Compound; Symmetry; System; Functional; Remark; Theoretical band gap [eV]; lab value
ordered Ga0.8Al0.2As; I-4; +0.5% biaxial strain in the (001) plane; HSE06@PBE; -; 1.4; Ga0.8Al0.2As (alloy, F-43m): band gap 1.7 eV (film, host layers of quantum well solar cell)
COS; R3m; +1% biaxial strain in the (10-10) plane; HSE06+D3; -; 6.2; -
Sc6SeTe8; P3m1; +1% biaxial strain in the (0001) plane; rev-vdW-DF2; -; 0.4; -
Mg4Zn3O7; R-3m; -; DFT (LDA); -; 2.3; -
Mo3Nb5; P4/mmm; -1.6% uniaxial strain along [001]; DFT-PBEsol; -; 0.0; -
MgY2Ni4Sn3; P-4m2; on the lattice of MgY2Ni4Ge3; DFT (r2SCAN); -; 0.0; -
tetramanganese nitride; Pm-3m; +1.6% uniaxial strain along [111]; hybrid DFT (HSE06); -; 0.0; -
chlorine; P21/c; -; GW (G0W0@HSE06); -; 5.4; -
AlIn5P4Sb2; Pmm2; -; DFT (LDA); -; 0.0; -
PtSe5SF2; P1; -; evGW@r2SCAN; -; 2.0; -
Mg2SnSiAs4; I-4; +2% biaxial strain in the (100) plane; hybrid DFT (HSE06); -; 1.7; -
Y2TeO6; I-42m; -; GW (G0W0@r2SCAN); -; 4.8; -
Cu3Pt2Co; Pmmm; +0.5% biaxial strain in the (001) plane; hybrid DFT (HSE06); -; 0.0; -
Mg7Se5Te2; R3m; -1% uniaxial strain along [11-20]; DFT (r2SCAN); -; 2.1; -
C12H14MnN4O14; P-1; at 1.5 GPa; PBE0-1/3; -; 1.9; -
I3F; Cmc21; -; v2-sregTM; -; 1.4; -
Cr2GdGe2; I4/mmm; -; hybrid DFT (HSE06); -; 0.0; -
Au6Si; R-3m; -; hybrid DFT (HSE06); -; 0.0; -
SnCoCd2; P63/mmc; -; DFT (r2SCAN); -; 0.0; -
GaFeMo; Imm2; spins up-up-down; optB86b-vdW; -; 0.0; -
Cs2AgBiCl6 double perovskite; Fm-3m; -; DSH; -; 4.0; optical gap 2.5 eV (from a Tauc plot for an indirect gap, at an unstated temperature, by diffuse reflectance, on a single crystal)
Bi2SnCd; P4/mmm; -; DFT-PBEsol; -; 0.0; -
LaCrO3; Imma; -; hybrid DFT (HSE06); -; 4.3; LaCrO3 (orthorhombic, Pnma): optical gap 3.4 eV (optical measurement)
CdSr3O4; Pm-3m; -; DD-r2SCANH+SOC; -; 2.8; -
ordered GaP0.6As0.4; C2; +3.38% shear strain between [010] and [001]; M05-2X; doubtful: the k-points may have missed a band edge, or a crossing of bands; 3.9; unstrained GaP0.6As0.4 (alloy, F-43m): band gap 2.1 eV (300 K)
Sn2AgAuCu; P3m1; -; AM05; -; 0.0; -
In4Ti2Ca; I4/mmm; -; HISS; -; 0.0; -
BeNa2F4; I-42m; -; hybrid DFT (HSE06); -; 9.1; -
Al12AuPtSr2; I4/mmm; -; hybrid DFT (HSE06); -; 0.0; -
Ag3PdLa4; Pmm2; -; hybrid DFT (HSE06); -; 0.0; -
Nb5CN4; R-3m; at 3 GPa; DFT (r2SCAN); -; 0.0; -
WC-type ruthenium monoboride; -; at 1.5 GPa; hybrid DFT (HSE06); -; 0.0; -